Simulation summary

formula, symmetry, case, experimental value, theory, remark, result
tetragonal Ba₂BiTaO₆, No. 123, under 4 GPa pressure, -, PBE, -, V/N 15.7 A^3/atom
orthorhombic Sr₄BiSb, No. 42, -, -, PBE+D3(BJ), -, V/N 37.5 A^3/atom
monoclinic Ag₂CuSn, No. 11, -, -, LAK, -, density of states at the Fermi level 0.214 states/eV per atom
orthorhombic SnSi₃C₂Ge₂, No. 25, "biaxial ε_∥ = +3%, (001) plane", -, r2SCAN, -, calculated bandgap 0.00 eV
CdZnSSe, P3m1, -, -, LDA, doubtful, average electronic part of the relative permittivity 7.264; directionally averaged long-wavelength refractive index 2.695
orthorhombic Mo₂P₃F₃, No. 65, under 1.5 GPa pressure, -, PET-MAD-S 1.6 (machine-learned potential), -, V/N 20.0 A^3/atom
Ga2AlSb3, P3m1, P3m1 order with 17% unlike pairs, -, PET-OMAD-S (machine-learned potential), -, V/N 28.7 A^3/atom
hexagonal La₂O₃, -, -, "La2O3 (C-form, Ia-3): optical gap 5.6 eV (film, onset of strong absorption, UV absorption edge)", GW (G0W0@PBE), -, calculated direct band gap 5.333 eV
monoclinic RuPdNi₂Ge₄, No. 6, -, -, SevenNet-0 (machine-learned potential), -, bulk modulus K 135 GPa
rhombohedral CsGeCl3, R3m, -1.5% biaxial strain in the (0001) plane, -, GW (G0W0@LDA), -, calculated bandgap 3.58 eV
rhombohedral NaBiTe₂, No. 166, -, -, PBE, doubtful: it includes the strain energy of another functional's geometry, relative total energy (P4/mmm phase taken as zero) -121.1 meV per atom
Sc2GaN3, P-3m1, +1.2% biaxial strain in the (0001) plane, -, r2SCAN, -, lattice parameter a 3.174 Å; cell length c 7.499 Å; crystallographic density D_x 5.119 g/cm^3; mean distance to the closest neighbouring atom 2.207 Å; minimum first-shell distance around Sc 2.229 Å; longest Sc–neighbour distance in the first coordination sphere 2.249 Å
CrFe2Al, Fm-3m, -, -, SevenNet-l3i5 (machine-learned potential), -, G_H 59.12 GPa; isotropic Young's modulus in the Voigt–Reuss–Hill (VRH) scheme 161.3 GPa; single-crystal elastic constant C11 247.6 GPa; single-crystal elastic constant C12 172.9 GPa; single-crystal elastic constant C44 80.44 GPa; ν_H 0.364
omega-phase Ti, -, -0.5% uniaxial strain parallel to [112̄0], -, spline MEAM (force field), without LO-TO splitting, highest optical phonon frequency at Γ 213 cm-1
hexagonal RbLiO, No. 194, -, -, MACE-MPA-0 (machine-learned potential), -, enthalpy of formation -1.34 eV per atom
trigonal ordered PtS₀.₅Se₁.₅, No. 164, ordered P3̄m1 structure with 25% unlike-atom pairs, -, LDA, -, DOS within ~0.4 eV of E_F 0.241 states/eV per atom
trigonal AlBN₂, No. 156, -, -, LDA, -, single-crystal elastic constant C33 672.7 GPa; single-crystal elastic constant C44 128.6 GPa
tetragonal RbLaBi, No. 139, -, -, MACE-MPA-0 (machine-learned potential), -, lowest Γ-point phonon frequency excluding acoustic modes (imaginary reported as negative) 45.60 cm-1
wurtzite BN, -, "biaxial ε_∥ = -0.75%, (0001) plane", "unstrained BN (hexagonal, AA' stacking, P63/mmc): highest zone-centre phonon 1366 cm⁻¹ (Raman spectroscopy)", non-SCC DFTB (tight binding), without LO-TO splitting, highest optical phonon frequency at Γ 974 cm-1
monoclinic Gd₄ZrNiBi₉, No. 13, -, -, PBE+U, -, maximum local spin moment 6.940 μ_B
tetragonal BiAsSe₄, No. 88, -, -, r2SCAN, doubtful: it includes the strain energy of another functional's geometry, enthalpy of formation 0.03 eV per atom
Al3PAs2, I-4m2, -, -, PBE, without LO-TO splitting, highest optical phonon frequency at Γ 416 cm-1
GeSSe, -, "isolated sheet, constrained to the SnSSe lattice", -, HSE06, -, calculated bandgap 1.15 eV
FeAg, P4/mmm, -, -, MACE-MPA-0 (machine-learned potential), -, lowest Γ-point phonon frequency excluding acoustic modes (imaginary reported as negative) 130.8 cm-1